DFT results

B1 ScP was studied in DFT-PBE, where its cell volume per atom equals 18.7 Å³/atom. Measurements on it find a volume of 18.74 Å³/atom (diffraction).
A 2D sheet of PbSnBr4 (space group C2/m) (1 monolayer) was studied in PBE0@PBE, where its computed band gap equals 3.81 eV.
Within SevenNet-l3i5 (machine-learned potential), a RuCuAl4(100) slab (space group P2_1/m) (4.1 Å thin film) is found to have a surface energy γ of 1.46 J/m².
Phosphorus-site germanium (site 4 of 5) in ordered Ga0.6Al0.4P (space group Cm) (1 out of 15) was studied in PBE+D3(BJ) (remark: doubtful: it includes the strain energy of another functional's geometry), where its energy of substitution equals 2.26 eV.
The (001) surface of Fe2Pt3Ni (space group P2/m) (6.6 Å film) was studied in DFT-PBE, where its surface energy γ equals 1.79 J/m².
The (0001) surface of W4Mo (space group R-3m) (4.5 Å film) was studied in DFT-r2SCAN, where its computed band gap equals 0.00 eV.
Within PBE+D3(BJ), iodine-site bromine in FeOCl-type TiNI (1 out of 8) is found to have a unit cell dimension a of 3.487 Å, a b-axis lattice constant of 3.939 Å, a c-axis lattice parameter of 8.827 Å, a mean dopant–neighbour distance over the 2 closest atoms of 2.626 Å and a per-atom volume change ΔV/V0 of -1.049 %.
Within DFT-PBEsol, a Nb2Mo3(100) slab (space group C2/m) (19.4 Å thin film) is found to have a work function Φ of 4.11 eV.
Niobium-site bismuth (next to 6 N) in TaNb2CN2 (space group P3m1) (1 out of 8) was studied in LAK, where its electronic DOS in a window of about ±0.4 eV centered on the Fermi energy equals 0.380 states/eV per atom.
Within r2SCAN+D3(BJ), a 2D sheet of ordered Zr0.5Ti0.5Se2 (space group P2/m) (1 monolayer) is found to have a work function Φ of 5.44 eV.
Within DFT-PBE, gallium-site lead in GaAlAsBi (space group R3m) (1 out of 7) is found to have an electronic DOS in a window of about ±0.4 eV centered on the Fermi energy of 0.156 states/eV per atom.
Within DFT-PBEsol, TiNbAlC (space group P-3m1) is found to have an electronic DOS in a window of about ±0.4 eV centered on the Fermi energy of 0.346 states/eV per atom.
a Zn2Al3(001) slab (space group C2/m) (17.9 Å thin film) was studied in DFT-PBEsol, where its work function Φ equals 4.26 eV.
an ordered Mg0.2Cd0.8S0.2Te0.8(010) slab (space group Cm) (6.9 Å thin film) was studied in MACE-MPA-0 (machine-learned potential), where its surface energy γ equals 0.22 J/m².
Sn2ZnO3 (space group P21/m) was studied in PBE+D3(BJ), where its cell volume per atom equals 17.3 Å³/atom.
fluorite-type CoSi2 (space group Fm-3m) was studied in DFT-PBE, where its electronic DOS in a window of about ±0.4 eV centered on the Fermi energy equals 0.367 states/eV per atom.
A 2D sheet of NbSSe (space group P6_3mc) (1 monolayer) was studied in PET-OMAD-S (machine-learned potential) (remark: doubtful: it includes the strain energy of another functional's geometry), where its ΔEf equals -0.99 eV atom⁻¹.
Within PBE+D3(BJ), ZnBi2Se4 (space group R-3m) is found to have a unit cell dimension a of 4.039 Å, a c-axis lattice parameter of 37.44 Å, a density of 7.528 g/cm^3, an average nearest-neighbor distance of 2.777 Å and an avg. interlayer spacing of 12.48 Å.
Within DFT-PBE, a neutral lithium interstitial defect in ordered In0.625Ga0.25Al0.125Sb (space group Amm2) (32-atom supercell, referenced to the pure elements) (remark: doubtful) is found to have an energy of formation of -0.34 eV.
Within SevenNet-l3i5 (machine-learned potential), ordered MgSn0.5Si0.5O3 (space group Cc) is found to have a K0 of 70 GPa.
VCoAg (space group Imm2) was studied in DFT (LDA) (remark: doubtful: it includes the strain energy of another functional's geometry), where its ΔEf equals 0.19 eV atom⁻¹.
The (11-20) surface of TaNbCN (space group R-3m) (7.8 Å film) was studied in DFT-PBEsol, where its electronic DOS in a window of about ±0.2 eV centered on the Fermi energy equals 0.426 states/eV per atom.
an Al2NP(11-20) slab (space group R3m) (6.9 Å thin film) was studied in DFT-HSE06, where its computed band gap equals 2.22 eV.
Within DFT-PBE, ordered InP0.8As0.2 (space group I-4m2) is found to have a frequency of the lowest Γ-point optical mode (negative values denote imaginary frequencies) of 46.12 cm-1.
Oxygen-site nitrogen (site 4 of 5) in HfWO5 (space group Pm) (N doping level: 5%) was studied in DFT-r2SCAN, where its electronic DOS in a window of about ±0.4 eV centered on the Fermi energy equals 0.120 states/eV per atom.
NiPd (space group P-3m1) was studied in LDA (VWN), where its electronic DOS in a window of about ±0.4 eV centered on the Fermi energy equals 1.610 states/eV per atom, its DOS spin polarization near EF equals -46.29 % and its largest atomic spin magnetic moment equals 0.749 μB.
ordered Sn0.25Ge0.25Si0.5O2 (space group C2) was studied in DFT-PBEsol, where its K0 equals 14 GPa.
Within PET-OMat-S (machine-learned potential), bismuth-site silicon in CuBi (space group P6_3/mmc) (1 out of 16) is found to have an energy of substitution of 0.41 eV.
Within DFT-PBEsol, a neutral Nb vacancy in HfNbC2 (space group P4/mmm) (32-atom cell, from the pure elements) is found to have an energy of formation of 6.45 eV.
Within DFT-PBEsol, a sheet of SnGe4S7Se3 is found to have a ΔE_mix vs. isostructural 2D Sn5S7Se3 and 2D Ge5S7Se3 of 10.56 meV per atom.
A film, in (001) orientation, of In (approx. thickness 7 Å, Fe instead of the outermost In) was studied in DFT-PBEsol, where its net spin moment equals 1.27 Bohr magnetons per atom.
Within PET-MAD-S 1.6+D3(BJ) (machine-learned potential), SnSSe (space group P6_3mc) is found to have a cell volume per atom of 24.4 Å³/atom.